Computed values

We ran r2SCAN meta-GGA on monoclinic Na4SiO4 (C2/c, #15) and found that its volume is 12.8 Å3/atom. In the lab, Na4SiO4 (P-1) shows a volume of 12.71 Å³/atom (diffraction).

We ran r2SCAN meta-GGA on rhombohedral Ba(BrO3)Br (R3m, #160) and found that its net magnetic moment μ is 0.00 Bohr magnetons per atom.

We ran r2SCAN meta-GGA on YCr4Al8 (I4/mmm) and found that its volume is 16.2 Å3/atom.

We ran HSE06 hybrid DFT on double perovskite Pb2MgTeO6 (R-3, #148) and found that its calculated bandgap energy is 4.02 eV.

We ran PBEsol barriers and modes in the five-frequency model on Sn in a dilute Ag–Sn alloy at 400 °C and −1.5 GPa (remark: positive pressure is hydrostatic tension) and found that its log10 of the solute diffusion coefficient in cm²/s is -14.75.

When In2O3: In2O3 with 2 F and 1 H added, in charge state −1, structure 5e51e2 is calculated with our DFT code (PBEsol), the energy relative to the initial configuration is 0.88 eV.

When a cubic CaAuPb(111) slab (F-43m, #216) is calculated with r2SCAN meta-GGA, the specific surface energy is 0.72 J m⁻².

When tetragonal Hg5Ga2Te8 (P-4m2, #115) is calculated with DFT (PBE), the ΔEf is -0.17 eV per atom.

We ran r²SCAN+rVV10 on a tetragonal KRu2P2(001) slab (I4/mmm, #139) and found that its electron work function is 1.30 eV.

When orthorhombic ordered AlAs0.8P0.2 (Cmc2_1, #36) is calculated with HSE06 hybrid DFT, the calculated minimum direct energy gap is 2.65 eV.

We ran r2SCAN meta-GGA on tetragonal ordered LaOI0.5Cl0.5 (P4mm, #99) (face: (0 0 1)) and found that its Wulff-averaged surface energy is 0.25 J m⁻², its percentage area of the main crystallographic form in the equilibrium habit is 76 %, its flatness of the equilibrium crystal habit is 6.55, its elongation of the crystal's equilibrium form is 1, its equilibrium crystal shape (ECS) sphericity Ψ is 0.55 and its ΔEf (5 nm particle) is -3.191 eV per atom.

We ran Quantum ESPRESSO (PBE, equivalent core) on the H3C–Si–CH2–Si–CH3 surface dimer under +1% strain and found that its ΔEB(Si 2p) of the left atom is 0.48 eV and its 2p core-level shift (CLS) of the right-hand silicon atom is 0.48 eV.

We ran r²SCAN+rVV10 on the (110) surface of half-Heusler VRuSb (F-43m) and found that its ionisation energy is 4.48 eV.

When orthorhombic ZnBe2O3 (Imm2, #44) is calculated with r2SCAN meta-GGA, the ΔEf is -2.47 eV per atom.

When monoclinic Na2HfCl6 (P2_1/c, #14) is calculated with r²SCAN+rVV10, the net magnetic moment μ is 0.00 Bohr magnetons per atom.

We ran DFT (PBE) on cubic Pd3Tl (Pm-3m, #221) and found that its volume is 17.1 Å3/atom. Experiment gives Pd3Tl (I4/mmm) a volume of 16.11 Å³/atom (diffraction).